Calculations on CdZnK2F6 (P4/mmm) (1:1 superlattice) with HSE06@PBE yield a calculated energy gap of 4.97 eV.
With PET-OMAD-S (machine-learned potential), we obtain for SrCsSb (P4/nmm) an isotropic shear modulus μ (Hill approximation) of 6.65 GPa, a Young's modulus (Voigt–Reuss–Hill average) of 17.51 GPa, an elastic stiffness coefficient c11 of 29.91 GPa, an elastic stiffness coefficient c12 of 4.72 GPa, an elastic stiffness coefficient c13 of 11.90 GPa and an elastic stiffness coefficient c33 of 26.32 GPa.
Calculations on Ga2SSe2 (I41md) with HSE06 hybrid DFT yield a calculated energy gap of 2.83 eV.
Calculations on Cu2RbKC4 (P4/mmm) (1:1 superlattice) with PET-MAD-S 1.6+D3(BJ) (machine-learned potential) yield an elastic stiffness coefficient c44 of 1.49 GPa and a polycrystalline Poisson's ratio ν (Hill average) of 0.292.
With r2SCAN+SOC, we obtain for A15 Mo3Si (Pm-3n) a cell volume per atom of 14.6 Å³ per atom. As measured, it has a volume of 14.58 Å³/atom (diffraction).
With HSE06 hybrid DFT, we obtain for SnMg2SiN4 (Pm) (2:2 superlattice) a calculated energy gap of 2.36 eV.
Calculations on InTi3 (Pmmn) with MACE-MPA-0 (machine-learned potential) yield a ΔEf of -0.14 eV/atom.
Calculations on Co2Ru2TiHfSc2 (P4mm) (1:1 superlattice) with AM05 yield a magnetic moment per atom of 0.03 μ_B/atom.
Calculations on NbZrBa2O6 (P4/mmm) (1:1 superlattice) with SCAN+rVV10 yield a ΔEf of -3.47 eV/atom.
With GGA-PBEsol, we obtain for Bi2EuSrBa (P2/m) (1:1 superlattice) a cell volume per atom of 39.9 Å³ per atom.
With SevenNet-l3i5 (machine-learned potential), we obtain for Sn2Co4CuMn (P4/mmm) (1:1 superlattice) an elastic stiffness coefficient c44 of 74.84 GPa, a polycrystalline Poisson's ratio ν (Hill average) of 0.338, an isotropic aggregate VP of 4.678 km s⁻¹, a vt (polycrystal) of 2.314 km s⁻¹ and a Debye temperature from elastic constants of 326.2 K.
With r2SCAN+rVV10, we obtain for MoVSe2Te2 (P3m1) a density ρ of 6.689 g/cm3, an average distance from each atom to its closest neighbor of 2.601 Å, an a of 3.456 Å, a c-axis lattice parameter of 26.89 Å and an avg. distance from V to its 6 NNs of 2.563 Å.